Calculated properties

Formula, Space group, System, Functional, Remark, Average volume per atom [Å^3/atom], measured
Mn3 O6 W1, R-3, "ε_[11-20] = -1%, uniaxial", r2SCAN meta-GGA, not the ground state, 12, unstrained Mn3 O6 W1 (R-3): volume = 11.96 Å³/atom (diffraction)
Au2 Cu1 In4, C2/m, pressurized to 1 GPa, r2SCAN meta-GGA, -, 21, -
La2 O5 Si1, C2/c, -1.5% isotropic strain within the (001) plane, PET-OMat-S (machine-learned potential), -, 16, -
Al1 Co1 Cu1, P3m1, -, PET-OMat-S (machine-learned potential), -, 13, -
Pb5 S5 Se1 Sn1, Pm, "ε_[100] = -2%, uniaxial", DFT (PBEsol), -, 26, -
C6H8Cl2N2Ni, P2/c, -, r²SCAN+rVV10, -, 11, -
Al2 Cu1 Ni1 Ru2, P4mm, "ε_[100] = +1%, uniaxial", MACE-MPA-0 (machine-learned potential), -, 13, -
C8H6N2O2Se4, P-1, -, optB88-vdW, -, 13, -
Mg7 S3 Te4, R3m, -, DFT (PBEsol), -, 28, -
Pb7 S5 Se2, R-3m, -, PET-OMat-S (machine-learned potential), -, 28, -
Li1 Pd1 Sr2, P4/mmm, -, DFT (PBEsol), -, 30, -
Ga1 Si1 Ti6, P-6m2, -, TM, -, 16, -